Simulation summary

compound & symmetry & case & method & remark & result & observed \\
\hline
In$_2$SeS & #31 & (100)-oriented surface, 10.1 Å slab & HISS+SOC & - & ionization potential 6.28 eV & - \\
Al4Cu2RhCo & Cmm2 & - & PBEsol & - & mean atomic volume 12.7 Å^3/atom & - \\
Zr$_5$TaGe$_4$ & #83 & neutral point defect Va$_{\mathrm{Zr}}$ (6-fold site), cell size N$_{atoms}$ = 30 & r2SCAN & - & electronic DOS in a window of about ±0.4 eV centered on the Fermi energy 0.602 states/eV per atom & - \\
Ta$_2$Se & #129 & - & r2SCAN+D3(BJ) & - & electronic DOS in a window of about ±0.4 eV centered on the Fermi energy 0.550 states/eV per atom & - \\
RbHS & P21/m & - & HSE06 & - & computed E$_g$ 4.19 eV & - \\
Sc$_3$Rh$_4$Cu & #166 & (10-10)-oriented surface, 5.1 Å slab & r2SCAN & - & average nearest-neighbor distance 2.534 Å; geometric slab thickness excluding atomic radii 3.966 Å; minimum distance between any two atoms 2.428 Å & - \\
Ca2MnI6 & P-31m & sheet, 1 layer & rVV10 & - & ionization potential 6.07 eV & - \\
ε-molybdic anhydride & - & point defect Cd$_{\mathrm{Mo}}$, 1 of 8 replaced & rVV10 & - & total magnetization of the cell 4 μB; maximum local spin moment 1.430 μB & - \\
Y$_6$As$_2$SbBi$_3$ & #2 & neutral point defect Va$_{\mathrm{Y}}$ (next to 3 As and 3 Bi), pure-element reservoirs, 36-atom supercell & PBEsol & - & formation enthalpy 4.57 eV & - \\
RuRhAl$_{12}$ & #38 & neutral point defect B$_{\mathrm{i}}$, cell size N$_{atoms}$ = 28 & HSE06 & - & electronic DOS in a window of about ±0.4 eV centered on the Fermi energy 0.254 states/eV per atom & - \\
FePt$_2$Ni$_6$ & #12 & - & PBEsol & - & electronic DOS in a window of about ±0.2 eV centered on the Fermi energy 1.186 states/eV per atom; spin polarisation in the vicinity of the Fermi level -52.04 %; maximum local spin moment 2.864 μB & - \\
Pd$_8$InAl$_2$ & #12 & (100)-oriented surface, 6.4 Å slab & r2SCAN+D3(BJ) & doubtful: it includes the strain energy of another functional's geometry & surface energy σ 2.15 J m-2 & - \\
Ta$_4$GaAlC$_2$ & #187 & point defect P$_{\mathrm{C}}$, 1 of 8 replaced & r2SCAN & - & electronic DOS in a window of about ±0.4 eV centered on the Fermi energy 0.356 states/eV per atom & - \\
Ca8Mg2Rh & C2/m & (001) surface, 6.7 Å film & r2SCAN+SOC & doubtful: it includes the strain energy of another functional's geometry & surface energy σ 0.53 J m-2 & - \\
In$_3$Al$_2$P$_5$ & #5 & (100)-oriented surface, 13.5 Å slab & PBEsol & - & computed direct band gap 0.741 eV & In3Al2P5 (alloy, P63mc): band gap = 2.23 eV (nanostructure, 300 K, photoluminescence) \\
TaNb$_7$N$_4$ & #156 & - & r2SCAN & - & lattice parameter along the a axis 3.124 Å; unit-cell edge length c 19.38 Å & - \\